Calculated properties

PBEsol run on CaTaN2 in I41/amd, No. 141 finished: ΔEf = -1.21 eV per atom [expt.: CaTaN2 (R-3m): formation enthalpy = -643.7 kJ/mol (powder, high-temperature oxide melt drop solution calorimetry)]
evGW0@r2SCAN run on C18H14O2Se2 in P-1, -0.75% biaxial strain in the (010) plane finished: calculated direct gap Eg,dir = 2.424 eV